Computed values

With PBE0, we obtain for B2CaHfO6 [R-3, no. 148] a theoretical lowest direct bandgap of 7.75 eV, a theoretical energy gap including spin-orbit interaction of 7.73 eV, a density of 4.94 g/cm3 and a formation energy with respect to competing phases of -2 meV per atom.
With HSE06 hybrid DFT, we obtain for Al2GeO5 [Pnnm] a theoretical lowest direct bandgap of 5.74 eV, a density of 3.80 g/cm3 and a formation energy with respect to competing phases of 9 meV per atom.
Calculations on As2Ge3Te6 [R-3m, no. 166] with HSE06 hybrid DFT yield a theoretical lowest direct bandgap of 0.44 eV and a theoretical energy gap including spin-orbit interaction of 0.17 eV.
Calculations on As4BeSi2Zn [I-42m, no. 121] with HSE06 hybrid DFT yield a theoretical lowest direct bandgap of 1.32 eV, a theoretical energy gap including spin-orbit interaction of 1.05 eV, a density of 4.44 g/cm3 and a formation energy with respect to competing phases of 31 meV per atom.
With HSE06 hybrid DFT, we obtain for CuZn2GaSe4 [I-4] a theoretical lowest direct bandgap of 1.64 eV, a theoretical energy gap including spin-orbit interaction of 1.55 eV, a density of 5.32 g/cm3 and a formation energy with respect to competing phases of 6 meV per atom.
With HSE06 hybrid DFT, we obtain for Mg2NbN3 [Cmc21] a theoretical lowest direct bandgap of 3.96 eV.
In experiments on Cd2Se3Zn (alloy, P63mc), the band gap is 1.99 eV (295 K, photoluminescence). Calculations on Cd2Se3Zn [Cc, no. 9] with HSE06 hybrid DFT yield a theoretical lowest direct bandgap of 1.75 eV and a theoretical energy gap including spin-orbit interaction of 1.62 eV.
With HSE06 hybrid DFT, we obtain for S2ScTl [P63/mmc, no. 194] a theoretical lowest direct bandgap of 2.69 eV.